Calculated properties

[PET-OMAD-S (machine-learned potential)] WMo2 (C2/m), +2% biaxial strain in the (001) plane: cell volume per atom = 15.8 Å³/atom
[PET-OMat-S (machine-learned potential)] ZrCo3B2 (P6/mmm): cell volume per atom = 10.3 Å³/atom; vs lab value: volume = 10.39 Å³/atom (diffraction)
[DFT (LDA)] 4H-Cu (P63/mmc), +1.5% uniaxial strain along [11-20]: cell volume per atom = 10.9 Å³/atom; vs lab value: unstrained Cu (Fm-3m): volume = 11.81 Å³/atom (diffraction)
[DFT-r2SCAN] monoclinic Y2HfZrO7 (#8): cell volume per atom = 13.5 Å³/atom
[PET-OMat-S (machine-learned potential)] GeBiSbTe4 (P2/m), +2% biaxial strain in the (100) plane: cell volume per atom = 31.4 Å³/atom
[DFT-PBEsol] wurtzite cadmium(II) sulfide (#186), (11-20) biaxial strain, ε = +1.2%: cell volume per atom = 25.1 Å³/atom; vs lab value: unstrained CdS (P63mc): volume = 25.12 Å³/atom (diffraction)
[DFT (LDA)] ZrPCl (P3m1), +1.6% biaxial strain in the (0001) plane: cell volume per atom = 22.5 Å³/atom
[PBE+D3(BJ)] rhombohedral ordered Mg0.75Zn0.25O (#166), under uniaxial strain of +0.5% in the [0001] direction: cell volume per atom = 9.5 Å³/atom
[PBE+D3(BJ)] cubic indium(II) telluride (#225), (001) biaxial strain, ε = -1.2%: cell volume per atom = 29.0 Å³/atom; vs lab value: unstrained InTe (Fm-3m): volume = 29.22 Å³/atom (diffraction)
[DFT-PBEsol] tetragonal Cs2ScAgCl6 (#139): cell volume per atom = 27.5 Å³/atom
[GFN1-xTB (tight binding)] trigonal MoSSe (#156) (remark: doubtful: it relaxed to a cell whose proportions differ from the given one's by over 8%): cell volume per atom = 19.0 Å³/atom
[rigid-ion Morse (force field)] SnGeO4 (Cmmm), +1.6% uniaxial strain along [100]: cell volume per atom = 10.7 Å³/atom
[SevenNet-0 (machine-learned potential)] rhombohedral HfZrCSe (#160): cell volume per atom = 16.4 Å³/atom
[RPBE] Pb5S3Se2 (R-3m): cell volume per atom = 29.0 Å³/atom
[DFT-r2SCAN] rhombohedral thallium bismuth disulfide (#166): cell volume per atom = 27.3 Å³/atom; vs lab value: volume = 26.59 Å³/atom (295 K, diffraction)
[PBE+D3] In2GaP3 (Imm2): cell volume per atom = 24.1 Å³/atom